crystal; space group; system; method; remark; result; experiment
Rh₄Zr₃Te₄; P-43m, cubic; -; r²SCAN+rVV10; -; average volume per atom 22.4 Å³/atom; -
1T-GeI₂; -; -; r²SCAN+rVV10; -; formation energy from the elements -0.31 eV/atom; formation enthalpy -92 kJ/mol (298 K)
Ba₃Ge₄Se; Pnma, orthorhombic; -; DFT (r2SCAN); -; "shear modulus 16 GPa; Young modulus 41 GPa"; -
AgBiCu₁₅Ga₈Al₇Te₃₂; P1, triclinic; -; HSEsol; -; "density 5.83 g/cm^3; ΔE vs. competing phases 24 meV atom⁻¹"; -
Ni₃As₂; Pnma, orthorhombic; -; DFT-PBEsol; -; formation energy from the elements -0.23 eV/atom; -
Mg₃In₄Al₃SnSbN₁₂; P1, triclinic; -; DFT (r2SCAN); -; average volume per atom 13.3 Å³/atom; -
Fe7Be6Al; P4/mmm; -; DFT (r2SCAN); the magnetic order is undecided; "largest site-resolved magnetic moment 2.47 Bohr magnetons; saturation magnetisation μ_0M_s 0.21 T; Fermi-level spin polarization magnitude 0.00 %; energy of the lowest non-ferromagnetic order relative to the ferromagnetic state -10 meV per magnetic atom"; -
Hf₃Nb₂Si₃; P6₃/mcm, hexagonal; (10-11) surface; DFT (r2SCAN); -; work function Φ 3.67 eV; -
SO₂F₂; Fmm2, orthorhombic; (102) surface; r²SCAN+rVV10; -; specific surface energy 0.17 J/m²; -
LaNiGa₂; Cmcm, orthorhombic; (131) surface; PET-MAD, on structures that it relaxed and DFT didn't; on (131), nearest to Ni; machine-learned force field (MLFF) energy of side-by-side CH₄ dissociation products at MLFF-optimized geometries -0.30 eV; -
Ga₄Sb₂O₉; Pbam, orthorhombic; -; DFT (r2SCAN); -; "shear modulus 59 GPa; Young modulus 150 GPa"; -
GdTaO₄; C2/c, monoclinic; -; DFT (r2SCAN); -; "density 8.82 g/cm^3; ΔE vs. competing phases -58 meV atom⁻¹; cohesive energy Ec 7.37 eV/atom"; -
ThSi2; I41/amd; -; DFT (r2SCAN); -; compression modulus 111 GPa; -
weberite-type Na₂Te₂O₇; -; -; hybrid DFT (HSE06); -; computed energy gap 2.69 eV; -
Na₂CaGeO₄; Pmn2₁, orthorhombic; -; a hybrid's calculation of manganese's light (HSE06 ΔSCF on r²SCAN+U's structure, scaled to measurement); -; Eem(Mn²⁺) 2.3 eV; -
Ca₅V₃O₁₃; P6₃/m, hexagonal; -; r²SCAN+U; -; "largest site-resolved magnetic moment 0.88 Bohr magnetons; saturation magnetisation μ_0M_s 0.00 T; energy of the lowest non-ferromagnetic order relative to the ferromagnetic state -12 meV per magnetic atom"; -
Ba2BiO; I4/mcm; -; r²SCAN+rVV10; -; compression modulus 32 GPa; -
Cs₂MnSe₂; Pccm, orthorhombic; -; a learned potential, on slabs that it relaxed and DFT didn't; -; "area-weighted surface energy of the Wulff shape (MLIP-relaxed slabs, no DFT relaxation) 0.14 J/m²; relative area of the predominant {hkl} family on the equilibrium crystal shape (ECS), from MLIP-optimized slabs without DFT reoptimization 42 %; flatness of the equilibrium crystal shape from slabs relaxed with a machine-learning potential rather than DFT 1.01; elongation of the Wulff polyhedron based on surface slabs relaxed by a machine-learned force field instead of DFT 3.62; ECS sphericity from MLFF-relaxed slabs without DFT relaxation 0.73"; -
CrCo₂Pt₄; C2/m, monoclinic; -; DFT (r2SCAN); -; compression modulus 212 GPa; -
CoNiPt₂; I4/mmm, tetragonal; -; DFT (r2SCAN); -; "density 15.89 g/cm^3; ΔE vs. competing phases 4 meV atom⁻¹; cohesive energy Ec 5.32 eV/atom; density of states at the Fermi level 0.87 per eV per atom"; -
AuTaV₂O₈; C2/m, monoclinic; -; r²SCAN+U; -; computed energy gap 1.72 eV; -
Ag₂MgTe₂; P-3m1, trigonal; -; r²SCAN+rVV10; -; magnetic moment per atom 0.00 μB per atom; -
CaCu₁₅ZnGa₁₅Te₃₂; P1, triclinic; -; HSEsol; -; average volume per atom 27.1 Å³/atom; -
BaGdO₂F; Imma, orthorhombic; -; DFT (r2SCAN); -; average volume per atom 17.5 Å³/atom; -
CuO₂; P2₁/c, monoclinic; -; r²SCAN+U+rVV10; -; average volume per atom 9.7 Å³/atom; CuO2 (Fmmm): volume 18.93 Å³/atom (diffraction)
LiAl₂SbTe₂; I-4m2, tetragonal; (001) surface; r²SCAN+rVV10; may be polar; specific surface energy 0.91 J/m²; -
Cs₂Zr₁₁Al₃Sb₂; I4/mmm, tetragonal; -; DFT (r2SCAN); -; "density 5.65 g/cm^3; cohesive energy Ec 4.81 eV/atom; density of states at the Fermi level 0.792 per eV per atom"; -
Fe₂AlN₃; P3m1, trigonal; -; r²SCAN+rVV10; -; formation energy from the elements -0.64 eV/atom; -
CdZn3O4; P-43m; -; hybrid DFT (HSE06); -; formation energy from the elements -1.38 eV/atom; -
MgGeN₂; I-42d, tetragonal; -; hybrid DFT (HSE06); -; computed energy gap 3.93 eV; MgGeN2 (Pna21): band gap 4.28 eV (film, optical transmittance)
AuGeAsTe; R3m, rhombohedral; -; r²SCAN+rVV10; -; average volume per atom 27.0 Å³/atom; -
AgCu3O4; Cmmm; -; DFT (r2SCAN); the magnetic order is undecided; "largest site-resolved magnetic moment 0.46 Bohr magnetons; saturation magnetisation μ_0M_s 0.13 T; Fermi-level spin polarization magnitude 6 %"; -